rhombohedral Bi2 Se1 Te2 [R$\bar{3}$m, #166], sheet, 2L / HSE06@PBE / theoretical band gap 0.75 eV; vs measured: Bi2 Se1 Te2 (R-3m): band gap 0.3 eV (n-type)
orthorhombic Sc$_2$Se$_3$ (scandium(III) selenide) [Pnma, #62], (0 1 0) facet, 5.7 Å thick / HSE06 hybrid DFT / theoretical band gap 2.23 eV; vs measured: bulk Sc2Se3 (Fddd): band gap 2.13 eV
Li2TiO3 [Immm], (010) surface, 7.9 Å film / r2SCAN meta-GGA / theoretical band gap 3.63 eV
ZnSe (zinc selenide), (110) film, ca. 10 Å thick / HSE06@PBE / theoretical band gap 2.85 eV
Ga3 Sb1 Te6, sheet / GLLB-SC / theoretical band gap 0.60 eV
3C-silicon carbide, (1 1 0) facet, 7.7 Å layer with hydrogen surface passivation / HSE06@PBE / theoretical band gap 3.02 eV; vs measured: bulk SiC (β (cubic, 3C), F-43m): band gap 2.3 eV
B2 PdAl [Pm$\bar{3}$m, #221], (1 1 0) facet, 4.4 Å thick / GGA-PBEsol / theoretical band gap 0.00 eV
rock-salt aluminum arsenide [Fm$\bar{3}$m, #225], (0 0 1) facet, 13.1 Å thick / GGA-PBEsol / theoretical band gap 0.00 eV; vs measured: bulk AlAs (F-43m): band gap 2.15 eV (300 K)
tetragonal ordered PbS$_{0.5}$Se$_{0.5}$ [P4/mmm, #123], (1 1 0) facet, 11.9 Å thick / HSE03 / theoretical band gap 1.30 eV; vs measured: bulk PbS0.5Se0.5 (alloy, Fm-3m): band gap 0.33 eV (300 K)
fluorite-type lanthanum dihydride, (1 1 0) facet, 7.9 Å thick / DFT-LDA / theoretical band gap 0.00 eV; vs measured: bulk LaH2 (Fm-3m): band gap 0 eV (a metal, no gap)
InAlPAs [P3m1] / HSE06 hybrid DFT / theoretical band gap 2.09 eV
Ta3MoWC5 [Imm2] / revPBE / theoretical band gap 0.00 eV